Computed values

* Ni-Pd compound Ni3Pd (Pmm2): EAM (force field) bulk modulus 144 GPa
* AuCu3-type ScIn3 (Pm-3m): PW91 bulk modulus 56 GPa
* lead copper sulfide (PbCu2S2) (I4/mmm): AM05 bulk modulus 79 GPa
* cubic titanium carbide: PBE bulk modulus 250 GPa [measured: bulk modulus 242 GPa (rock-salt)]
* HfSiO4 (Cmmm): PBE bulk modulus 242 GPa
* NbSiC2 (P63mc): LDA bulk modulus 208 GPa
* palladium bismuth oxide (Pd3Bi2O2) (R-3m): SevenNet-l3i5 (machine-learned potential) bulk modulus 86 GPa
* Cu-Ni compound Cu3Ni (Pm-3m): PET-OMat-S (machine-learned potential) bulk modulus 157 GPa
* wurtzite beryllium telluride: r²SCAN bulk modulus 60 GPa [measured: BeTe (zinc blende (B3), F-43m): bulk modulus 66.8 GPa (powder, 300 K)]
* Li-Cd-Ga compound Li6CdGa5 (P3m1): SevenNet-0 (machine-learned potential) bulk modulus 35 GPa
* GeZrO3 (Pm-3m), on the lattice of SnZrO3: PBEsol bulk modulus 150 GPa
* rock-salt titanium nitride (Fm-3m): PBEsol bulk modulus 304 GPa [measured: bulk modulus 277 GPa]
* GaB5P3As3 (P3m1): PBEsol bulk modulus 130 GPa
* TaW6Mo (R-3m): PET-OMat-S (machine-learned potential) bulk modulus 277 GPa
* ordered Cd0.5Hg0.5Se (P-4m2): PBEsol bulk modulus 52 GPa
* ordered Ga0.5Al0.5P (P3m1), at the lattice parameters of GaAlAs2: LDA bulk modulus 52 GPa
* Bi2CoAlO6 (R3): MACE-MPA-0 (machine-learned potential) bulk modulus 92 GPa
* Hf2Ti2C3N (R3m): PET-OMAD-S (machine-learned potential) bulk modulus 238 GPa
* GeSi5 (P3m1), on the lattice of SnSi5: PET-OMat-S (machine-learned potential) bulk modulus 57 GPa
* NaCl-type tin monosulfide: AM05 bulk modulus 60 GPa [measured: SnS (alpha): bulk modulus 36.6 GPa]
* Sn6SSe3Te2 (Cm), at the lattice parameters of Ge6SSe3Te2: PBEsol bulk modulus 101 GPa
* WTaCN (Pmm2): SevenNet-l3i5 (machine-learned potential) bulk modulus 308 GPa
* PtCoNi2Ge2Si2 (Pm): PET-OMat-S (machine-learned potential) bulk modulus 156 GPa
* lead iron oxide (PbFeO2) (P4/mmm): MACE-MPA-0 (machine-learned potential) (remark: doubtful: it relaxed to a cell whose proportions differ from the given one's by over 8%) bulk modulus 119 GPa
* AuIn2 (Fm-3m): r²SCAN bulk modulus 69 GPa
* tungsten trioxide (P4/nmm): PBE bulk modulus 156 GPa [measured: WO3 (P21/c): bulk modulus 27 GPa]
* WCo3 (Pm-3m): optB88-vdW bulk modulus 278 GPa
* CsCl-type LiAg (Pm-3m): SevenNet-0 (machine-learned potential) bulk modulus 40 GPa
* Al3AsSb2 (P3m1): PBEsol+D3 bulk modulus 61 GPa
* ordered In0.75Al0.25N (P3m1): SevenNet-l3i5 (machine-learned potential) bulk modulus 139 GPa
* Heusler InFeCo2: SevenNet-0 (machine-learned potential) bulk modulus 197 GPa
* wurtzite zinc telluride: LDA bulk modulus 54 GPa [measured: ZnTe (F-43m): bulk modulus 51 GPa]